| Compound | Space group | Case | measured | Functional | Result |
|---|---|---|---|---|---|
| trigonal bismuth scandate | P3m1, No. 156 | - | BiScO3 (C2): volume = 13.73 Å³/atom (diffraction) | SevenNet-l3i5+D3(BJ) (machine-learned potential) | mean atomic volume 13.3 Å^3/atom |
| iridium | - | (111) in-plane biaxial strain of +0.75% | - | LAK | electronic DOS in a window of about ±0.2 eV centered on the Fermi energy 0.915 states/eV per atom; average Fermi velocity 7.903 10⁵ m/s; energy relative to the unstrained structure 3.496 meV per atom; ⟨σ<sub>∥</sub>⟩ (tension positive) 5.145 GPa |
| monoclinic lithium silver fluoride (Li<sub>2</sub>AgF<sub>3</sub>) | C2/m, No. 12 | - | - | PBE | computed direct band gap 2.200 eV |
| trigonal CuGaOTe | P3m1, No. 156 | - | - | PBEsol | electronic DOS in a window of about ±0.2 eV centered on the Fermi energy 0.494 states/eV per atom; average Fermi velocity 4.367 10⁵ m/s |